{"compound": "rhombohedral lanthanum ferrite (LaFeO3)", "space_group": "R-3c", "system": "spins parallel", "observed": "LaFeO3 (Pnma): volume = 12.10 Å³/atom (50 K, diffraction)", "method": "PBEsol", "V/N [Å^3/atom]": 11.1}
{"compound": "Sc8AsP5Te2", "space_group": "Immm", "method": "HSE06", "V/N [Å^3/atom]": 20.4}
{"compound": "tetragonal Sc3Ni2Ag", "space_group": "P4/mmm", "system": "+2.4% biaxial strain in the (100) plane", "method": "PET-OMAD-S (machine-learned potential)", "V/N [Å^3/atom]": 16.9}
{"compound": "monoclinic FeCo3Au3", "space_group": "Cm", "method": "r2SCAN", "V/N [Å^3/atom]": 14.2}
{"compound": "trigonal Zr3NbAl2C2", "space_group": "P3m1", "method": "MACE-MPA-0 (machine-learned potential)", "V/N [Å^3/atom]": 16.6}
{"compound": "Li2CdIn", "space_group": "F-43m", "method": "PBEsol", "V/N [Å^3/atom]": 18.4}
{"compound": "orthorhombic ZnSiSbAs", "space_group": "I212121", "method": "r2SCAN", "V/N [Å^3/atom]": 24.4}
{"compound": "rhombohedral InTlF6", "space_group": "R-3", "method": "PET-MAD-S 1.6 (machine-learned potential)", "remark": "doubtful: it relaxed to a cell whose proportions differ from the given one's by over 8%", "V/N [Å^3/atom]": 15.0}
{"compound": "orthorhombic SrAg2Pd", "space_group": "Cmcm", "method": "r2SCAN", "V/N [Å^3/atom]": 22.1}
{"compound": "MgBe3Ge4P8", "space_group": "C2", "method": "PBEsol", "V/N [Å^3/atom]": 18.4}
{"compound": "monoclinic AlGa3S4Br4", "space_group": "Cm", "method": "r2SCAN+D3(BJ)", "V/N [Å^3/atom]": 25.6}
{"compound": "AgCd2InS4", "space_group": "Cm", "method": "MACE-MPA-0 (machine-learned potential)", "V/N [Å^3/atom]": 25.9}
{"compound": "FeSi2", "space_group": "Cmce", "observed": "volume = 12.54 Å³/atom (diffraction)", "method": "TM", "V/N [Å^3/atom]": 12.1}
{"compound": "orthorhombic CaSn2Se3", "space_group": "Immm", "method": "SCAN", "V/N [Å^3/atom]": 27.2}
{"compound": "tetragonal TiWMn", "space_group": "I4mm", "method": "r2SCAN", "V/N [Å^3/atom]": 14.1}
{"compound": "orthorhombic Zr3TaAu8", "space_group": "Immm", "method": "r2SCAN", "V/N [Å^3/atom]": 18.1}
{"compound": "hexagonal manganese telluride (MnTe)", "space_group": "P63/mmc", "observed": "MnTe (Fm-3m): volume = 26.73 Å³/atom (diffraction)", "method": "MACE-MPA-0 (machine-learned potential)", "V/N [Å^3/atom]": 23.9}
{"compound": "Zn4InAlO7", "space_group": "P63/mmc", "method": "r2SCAN", "V/N [Å^3/atom]": 11.5}
{"compound": "ZnGeSe", "space_group": "P3m1", "method": "r2SCAN+rVV10", "V/N [Å^3/atom]": 19.3}
{"compound": "tetragonal Pb4SbAsBr2", "space_group": "I-4m2", "system": "+1.5% biaxial strain in the (001) plane", "method": "r2SCAN", "V/N [Å^3/atom]": 33.6}
{"compound": "orthorhombic RuCo2NiPtAl5", "space_group": "Amm2", "method": "r2SCAN", "V/N [Å^3/atom]": 12.5}
{"compound": "NaFeAlH6", "space_group": "P312", "method": "r2SCAN", "V/N [Å^3/atom]": 8.8}
{"compound": "triclinic C18H4F4N4S4", "space_group": "P-1", "system": "at 2 GPa", "observed": "C18H4F4N4S4 (P-1) at ambient pressure: volume = 12.15 Å³/atom (93 K, diffraction)", "method": "HSE06+D3", "V/N [Å^3/atom]": 11.1}
{"compound": "tetragonal SiGe9", "space_group": "I-4m2", "method": "PBEsol", "V/N [Å^3/atom]": 22.5}
{"compound": "monoclinic PdHF6", "space_group": "C2/m", "method": "r2SCAN+D3(BJ)", "remark": "doubtful", "V/N [Å^3/atom]": 11.5}
{"compound": "tetragonal TaMo7", "space_group": "P4/mmm", "system": "-2.4% uniaxial strain along [110]", "method": "r2SCAN", "V/N [Å^3/atom]": 15.7}
{"compound": "tetragonal Hf2Ti2IrCu", "space_group": "P4/mmm", "system": "-1.2% biaxial strain in the (001) plane", "method": "r2SCAN+SOC", "V/N [Å^3/atom]": 16.7}
{"compound": "monoclinic antimony triiodide (SbI3)", "space_group": "C2/m", "observed": "SbI3 (R-3): volume = 42.20 Å³/atom (diffraction)", "method": "rVV10", "V/N [Å^3/atom]": 41.8}
{"compound": "monoclinic scandium dioxide (ScO2)", "space_group": "C2/m", "system": "-2.4% biaxial strain in the (001) plane", "method": "r2SCAN+D3(BJ)", "V/N [Å^3/atom]": 10.2}
{"compound": "rhombohedral CaZnCdWO6", "space_group": "R3", "method": "LDA", "V/N [Å^3/atom]": 12.0}
{"compound": "monoclinic Hf2VSe4Te2", "space_group": "C2/m", "method": "r2SCAN+D3(BJ)", "V/N [Å^3/atom]": 25.2}
{"compound": "Mg4Au3Al", "space_group": "R-3m", "method": "SevenNet-l3i5 (machine-learned potential)", "V/N [Å^3/atom]": 18.3}